Q: What does PET-OMat-S (machine-learned potential) give for cubic Ca1 Ge1 Na1 Tl1 (F4̄3m)?
A: The longitudinal sound speed in the polycrystalline material is 3.039 km/s, the transverse sound velocity vt of the polycrystalline aggregate is 1.645 km/s and the ΘD (elastic) is 184.5 K.

Task: estimate the PET-OMat-S (machine-learned potential) result for Rb2CaSe2O8 (R-3m) (-2.25% biaxial strain in the (0001) plane).
Answer: E_strained − E_unstrained 4.386 meV/atom and average in-plane stress (tensile positive) -1.993 GPa

Q: What does DFT (r2SCAN) give for BaHg2 (Imma)?
A: The B0 is 21 GPa.

Task: estimate the HSE06+D3 result for triclinic C₆H₁₁NO₅ (P1) (4 GPa).
Answer: calculated energy band gap 6.42 eV

Task: estimate the DFT (r2SCAN) result for cubic Br6 Na2 U1 (Fm3̄m) (remark: doubtful: the cells may be in different spin or electronic states, so their differences needn't come from the stated change).
Answer: N(E) within ~0.2 eV of EF 0.941 states/eV per atom and maximum site-projected spin moment 1.984 Bohr magnetons

Task: estimate the DFT (r2SCAN) result for rhombohedral Mo3 Nb1 Sc2 (R3̄m).
Answer: stiffness matrix element C33 223.8 GPa, stiffness matrix element C44 37.62 GPa, Poisson's ratio (Voigt–Reuss–Hill average) 0.370, longitudinal sound speed in the polycrystalline material 5.515 km/s, transverse sound velocity vt of the polycrystalline aggregate 2.506 km/s and ΘD (elastic) 317.2 K

Experiment gives unstrained WS2 (P63/mmc) a band gap of 1.35 eV (indirect).
Task: estimate the GFN1-xTB (tight binding) result for 2H-WS₂ (sheared by +1.2% between the [112̄0] and [11̄00] axes).
Answer: calculated energy band gap 1.84 eV

In experiments on SiC (R3m), the volume is 10.33 Å³/atom (diffraction).
Q: What does DFT-PBEsol give for 4H-SiC (P63mc)?
A: The volume per atom is 10.4 A^3/atom.

Task: estimate the HSE06+D3 result for α-As₂Te₃ (-2.4% (100) biaxial strain, out-of-plane dimension fixed).
Answer: nearest-neighbor distance averaged over all atoms 2.677 Å, shortest bond length from Te to its first coordination sphere 2.629 Å and distance from tellurium to the furthest atom in its first coordination sphere 3.208 Å

Measurements on unstrained CdTe (F-43m) find a band gap of 1.5 eV (bulk).
Task: estimate the DFT (LDA) result for cinnabar-type CdTe (sheared by +3% between the [112̄0] and [11̄00] axes).
Answer: calculated direct band gap 0.745 eV

Task: estimate the PET-MAD-S 1.6 (machine-learned potential) result for Cu2ZnBr2I2 (P1).
Answer: B0 26 GPa

Q: What does DFT-PBEsol give for orthorhombic Nb1 Ni2 Si2 Ta1 (Pmn2₁) (8 GPa)?
A: The volume per atom is 12.8 A^3/atom.